First-principles data

Crystal & Space group & Case & Functional & Remark & Result & experiment \\
\hline
tetragonal Sr$_2$Cs$_2$PAs & P4mm & - & r²SCAN & - & shear modulus (Hill average) 8.69 GPa; Young's modulus (Hill average) 22.75 GPa; elastic constant C11 38.90 GPa; elastic constant C12 6.33 GPa; elastic constant C13 13.57 GPa & - \\
hexagonal Al$_2$Mn$_6$ScGe$_4$ & P$\bar{6}$m2 & no spin & r²SCAN & doubtful: it includes the strain energy of another functional's geometry & energy relative to the ferromagnetic start 488.3 meV per Mn atom & - \\
CaCu2Sn2 & I4/mmm & - & r²SCAN & - & formation energy -0.30 eV/atom & - \\
tetragonal CoTa$_2$ & I4/mcm & +1.6% uniaxial strain along [001] & r²SCAN & - & lattice constant a 6.058 Å; lattice constant c 5.049 Å; density 15.08 g/cm³; mean distance to the nearest neighbour 2.574 Å; shortest distance from Ta to its first shell of neighbours 2.598 Å; longest distance from Ta to its first shell of neighbours 3.212 Å & unstrained CoTa2 (I4/mcm): a = 6.116, c = 4.969 Å (diffraction) \\
orthorhombic CuO$_2$ & Cmcm & - & r2SCAN+D3(BJ) & - & volume 9.1 Å³/atom & CuO2 (Fmmm): volume = 18.93 Å³/atom (diffraction) \\
In3Ga3PAs5 & R3 & +0.5% uniaxial strain along [0001] & vdW-DF2 & - & volume 28.7 Å³/atom & - \\
orthorhombic CuV$_2$ & Fmmm & +0.8% biaxial strain in the (001) plane & TPSS & - & density of states within about 0.2 eV of the Fermi level 0.841 states/eV per atom; mean Fermi velocity 3.345 10⁵ m/s & - \\
monoclinic AgAu$_6$Ta & C2/m & - & optPBE-vdW & - & density of states within about 0.2 eV of the Fermi level 0.392 states/eV per atom & - \\
orthorhombic TiHf$_2$O$_5$ & Cmc2$_1$ & - & r2SCAN+D3(BJ) & - & magnetic moment 0.25 μB/atom & - \\
cubic RuTa$_3$ & Pm$\bar{3}$n & - & LAK & - & volume 17.6 Å³/atom & - \\
tetragonal CuMo$_2$Nb$_3$ & P4/mmm & - & PBEsol & - & density of states within about 0.2 eV of the Fermi level 0.836 states/eV per atom; shear modulus (Hill average) 67.02 GPa; Young's modulus (Hill average) 181.7 GPa; elastic constant C11 340.6 GPa; elastic constant C12 165.6 GPa; elastic constant C13 142.2 GPa & - \\
trigonal ZnHgCdSe$_3$ & P3m1 & - & PBEsol & - & density 6.429 g/cm³; mean distance to the nearest neighbour 2.546 Å; lattice constant a 4.202 Å; lattice constant c 10.39 Å; mean distance from the Se site to its 4 nearest neighbours 2.585 Å & - \\
tetragonal In$_5$Ag & I4/mcm & at 1 GPa & HSE12 & - & calculated band gap 0.00 eV & - \\
Sr2IrInO6 & C2/m & - & PBEsol & - & density of states within about 0.2 eV of the Fermi level 0.489 states/eV per atom; spin polarisation near the Fermi level -74.48 %; largest spin moment on one atom 1.076 μB & - \\
trigonal Mo$_4$Cr$_3$Nb$_2$ & P$\bar{3}$m1 & - & r²SCAN & - & density 9.092 g/cm³; mean distance to the nearest neighbour 2.635 Å; lattice constant a 4.363 Å; lattice constant c 8.041 Å; mean distance from the Cr site to its first shell of neighbours 2.801 Å & - \\
Ni8FeCo & Cmmm & - & MACE-MPA-0 (machine-learned potential) & - & formation energy -0.02 eV/atom & - \\